Compound  Space group  System  expt.  Theory  Remark  Result
Co3PdSi4  R3  at 8 GPa  -  DFT (PBE)  -  average DOS within approximately ±0.2 eV of the Fermi level 0.411 states/eV per atom
sinoite (disilicon dinitride oxide)  -  +2% strain applied along the [001] axis  -  DFT (PBEsol)  -  energy relative to the unstrained structure 4.308 meV atom⁻¹; uniaxial stress (+ tensile, − compressive) 5.986 GPa
α-germanium selenide  Pnma  (100) plane strained biaxially by -1.6%  unstrained GeSe (Pnma): band gap = 1.2 eV (optical)  HSE06@PBE  -  calculated band gap 0.72 eV
AgCuF4  P21/c  +2.4% shear strain between [001] and [010]  -  PBE+D3(BJ)  doubtful  maximum first-shell F–neighbour separation r_max 1.869 Å
MoSSe  -  sheet, +1.5% biaxial strain in its plane  -  PET-OMat-S (machine-learned potential)  -  lowest q = 0 optical phonon frequency ν_opt (minus sign if imaginary) 122.3 1/cm
Sr2MgWO6  I4/m  -  -  DFT (PBE)  -  static dielectric constant ε_0 23.3
TiWO5  Cc  +0.8% biaxial strain in the (100) plane  -  PBE+U  -  hole eff. mass (directional harmonic avg.) 3.295 m_e
rock salt hafnium nitride  Fm-3m  -  -  DFT (PBEsol)  without LO-TO splitting  ω_max(Γ) 511 1/cm
Zr2NSe  R-3m  -  -  SevenNet-0 (machine-learned potential)  -  K_0 155 GPa
LaIrP  I41md  -  -  r2SCAN meta-GGA  -  lowest q = 0 optical phonon frequency ν_opt (minus sign if imaginary) 81.92 1/cm
Sn2PbSi  R3m  +2% uniaxial deformation along [0001], cell otherwise fixed  -  DFT (PBEsol)  -  average DOS within approximately ±0.2 eV of the Fermi level 0.137 states/eV per atom; energy relative to the unstrained structure 3.193 meV atom⁻¹; uniaxial stress (+ tensile, − compressive) 1.585 GPa
BaCaTi2O6  Imm2  -  -  RPBE  -  calculated lowest direct bandgap 2.394 eV
rutile ZnF2  P42/mnm  -  volume = 11.56 Å³/atom (293 K, diffraction)  revPBE+D3(BJ)  -  volume per atom 12.1 Å^3/atom
TiZr2Se6  Immm  -  -  DFT (PBE)  -  calculated band gap 0.00 eV
Ag3Cu5O4  C2  -  -  HSE06 hybrid DFT  -  calculated band gap 1.65 eV
LaBiFe2O6  R32  -  -  MACE-MPA-0 (machine-learned potential)  -  volume per atom 12.5 Å^3/atom
ordered Sn0.5Ge0.5Bi2Te4  -  2D sheet, ε_biax = +3.6% in plane  -  DFT (PBE)  -  calculated lowest direct bandgap 0.860 eV
LiBiMoO6  Imma  -  -  r2SCAN meta-GGA  -  hole eff. mass (directional harmonic avg.) 3.388 m_e
In4PSb3  P3m1  -1.6% biaxial strain in the (0001) plane  -  vdW-DF2  -  volume per atom 36.7 Å^3/atom
Au2CuSn3  C2/m  (100) plane strained biaxially by -2.4%  -  r2SCAN meta-GGA  -  calculated band gap 0.00 eV
SnIn  C2/m  at the lattice parameters of AgIn  -  revPBE  -  average DOS within approximately ±0.2 eV of the Fermi level 0.467 states/eV per atom
MnZrO3  R-3  at the lattice parameters of MnTiO3  -  DFT (PBEsol)  -  maximum atom-resolved spin moment 4.115 μ_B
KScO2  R-3m  (0001) plane strained biaxially by +0.8%  -  DFT (PBE)  -  energy relative to the unstrained structure 1.261 meV atom⁻¹; average in-plane stress (tensile positive) 2.024 GPa
Rb2AgCrF6  Fm-3m  -3% strain applied along the [110] axis  -  DFT (PBE)  -  volumetric mass density 4.428 g/cc; mean nearest-neighbour (NN) spacing 2.202 Å; shortest F–neighbor distance in the first coordination shell 1.938 Å; maximum first-shell F–neighbour separation r_max 1.942 Å; average lateral strain 1.121 %